- cubic PbCsBr3, at 0.5 gigapascals: DFT-PBE directional harmonic mean hole mass ⟨1/m_h*⟩⁻¹ 0.166 m_e [experimental value: PbCsBr3 (Pnma) at ambient pressure: hole mass = 0.26 m_e (angle-resolved photoelectron spectroscopy)]
- wurtzite GaN (P6_3mc, No. 186), +1.5% axial strain in the [11-20] direction: vdW-DF-cx average volume per atom 11.8 Å³/atom [experimental value: unstrained GaN (P63mc): volume = 11.52 Å³/atom (diffraction)]
- Ni20B6Sn3 (Fm-3m, No. 225), -1.5% axial strain in the [111] direction: DFT-r2SCAN calculated energy gap 0.00 eV
- Ga7As6Sb (I-4m2, No. 119): GFN1-xTB (tight binding) softest optical mode frequency at q = 0 (negative if unstable) 28.31 1/cm
- rock-salt SnSe (Fm-3m, No. 225): DFT-PBEsol average volume per atom 27.0 Å³/atom [experimental value: volume = 27.27 Å³/atom (diffraction)]
- SnSe2, two-dimensional structure: DFT-PBEsol IP 5.98 eV
- AlLaO3 (I4/mcm, No. 140): AM05 average volume per atom 10.9 Å³/atom [experimental value: AlLaO3 (Pm-3m): volume = 11.08 Å³/atom (diffraction)]
- CdTl2GeTe4 (I-42m, No. 121), uniaxially strained by +2% along [001], zero transverse strain: DFT-PBEsol softest optical mode frequency at q = 0 (negative if unstable) -28.97 1/cm
- NiHI (P6_3/mmc, No. 194), +1.5% axial strain in the [0001] direction: DFT (LDA) (remark: doubtful) density of states within about 0.2 eV of the Fermi energy 0.517 states/eV per atom
- YNaSe2 (R-3m, No. 166): MACE-MPA-0+D3(BJ) (machine-learned potential) average volume per atom 24.9 Å³/atom
- PrMn4Cu3O12 (Im-3): PBE+U unit cell dimension a 7.468 Å
- ordered Ga0.25Al0.75N (Pm, No. 6), uniaxially strained by +3.6% along [100], zero transverse strain: HSE06@PBE calculated lowest direct band-gap energy E_dir 4.463 eV [experimental value: Ga0.25Al0.75N (alloy, P63mc): band gap = 5.2 eV (film, doped, 295 K, photoluminescence)]
- WNbSe3Te (P3m1, No. 156), +2% axial strain in the [1-100] direction: r2SCAN+D3(BJ) average volume per atom 22.7 Å³/atom
- SnGe3Se4 (Pm), -2% uniaxial strain along [100]: DFT (LDA) (remark: doubtful: the gap is so narrow that the bands may be inverted) electron effective mass m* 0.17 m_e
- TaSbO5 (Pm, No. 6), +1.2% axial strain in the [010] direction: HSE06@PBE calculated energy gap 2.52 eV
- InSc2N3 (P-3m1, No. 164): MACE-MPA-0 (machine-learned potential) bulk modulus B 175 GPa
- anti-Ruddlesden-Popper Ba4Sb2O (I4/mmm), +1.5% uniaxial strain along [110]: PBE+D3(BJ) E(ε) − E(0) 1.657 meV atom⁻¹, applied uniaxial stress (σ > 0 for tension) 0.976 GPa
- CrVO3 (R3c), +4.5% shear strain between [1-100] and [11-20]: DFT-r2SCAN net magnetic moment μ 0.20 Bohr magnetons per atom
- zircon-type ScPO4 (I41/amd), +1.5% uniaxial strain along [110], other dimensions held: DFT-PBEsol (remark: without LO-TO splitting) highest Γ-point phonon frequency 1043 1/cm
- MoVSi2 (Pmmm, No. 47): PET-MAD-S 1.6 (machine-learned potential) softest optical mode frequency at q = 0 (negative if unstable) -111.8 1/cm
- TaAlPb2O6 (P4/mmm, No. 123), biaxially strained by -1% in the (001) plane: DFT-PBE (remark: doubtful) electron effective mass m* 0.42 m_e
- ZrS2 (P42/nmc): SevenNet-l3i5 (machine-learned potential) (remark: without LO-TO splitting) highest Γ-point phonon frequency 358 1/cm [experimental value: ZrS2 (1T trigonal (phase I), P-3m1): highest zone-centre phonon = 332.7 cm⁻¹ (powder, Raman scattering)]
- LiAgH2 (R-3m): PET-MAD-S 1.6 (machine-learned potential) heat of formation -0.02 eV per atom
- Li2TaNbO6 (R-3), +1.5% uniaxial strain along [1-100]: DFT-PBE average transverse strain -0.320 %